Simulation summary

r²SCAN and r²SCAN+rVV10 predicts that W2MoSe2S4 (#156) has a static dielectric constant of 11.
r²SCAN+U predicts that epsilon-FeO(OH) has a rms displacement along one axis at 0 K (Fe) of 0.039 Å, a rms displacement along one axis at 0 K (O) of 0.054 Å and a rms displacement along one axis at 0 K (H) of 0.118 Å.
r²SCAN+U+rVV10 predicts that FeMoO4Cl (#129) has a volume of 16 Å³/atom. As measured, it has a volume of 16.24 Å³/atom (diffraction).
DFT (r2SCAN) predicts that Gd3AlCrS7 (#1) (at T = 600 K) has a lattice thermal conductivity (a) of 0.88 W/(m K), a lattice thermal conductivity (b) of 0.67 W/(m K) and a lattice thermal conductivity (c) of 0.68 W/(m K).